Within GGA-PBEsol, CsCl-type AgSc is found to have a lattice constant a of 3.383 Å, a density of 6.556 g/cm³, a mean distance to the nearest neighbour of 2.930 Å, a shortest distance from Ag to its first shell of neighbours of 2.930 Å and a longest distance from Ag to its first shell of neighbours of 2.930 Å. When it is measured, a = 3.412 Å (diffraction).